Co6Pd (space group C2/m), (100) surface, 3.9 Å film
functional: GGA-PBEsol
vacuum work function: 4.6 eV

CoScSeTe (space group P3m1, No. 156), (11-20) surface plane, 3.7 Å film
functional: DFT-LDA
vacuum work function: 4.7 eV

ordered AlP0.5Sb0.5 (space group R3m, No. 160), (11-20) surface plane, 6.2 Å film
functional: GGA-PBEsol
vacuum work function: 5.1 eV

MnNiO2 (space group P4/mmm, No. 123), (1 1 0) surface plane, 6.5 Å film
functional: DFT-LDA
remark: not the ground state
vacuum work function: 4.0 eV

C54 Si2Ti (space group Fddd, No. 70), (0 0 1) surface plane, 10.6 Å film
functional: GGA-PBEsol
vacuum work function: 3.8 eV
measured: Si2Ti (Fddd): work function = 3.95 eV

AuPdSn8, (010)-oriented film, about 12 Å thick (on the ordered crystal's own axes), with In for the outermost Sn
functional: r2SCAN meta-GGA
vacuum work function: 4.1 eV

Ag, (1 1 1) surface plane, 7.2 Å film
functional: GGA-PBE
vacuum work function: 4.5 eV
measured: work function = 4.6 eV (fcc, (111) face, 300 K, UPS secondary electron cutoff)

Al6LaY (space group P-6m2, No. 187), (11-20) surface plane, 6.4 Å film
functional: GGA-PBEsol
vacuum work function: 3.6 eV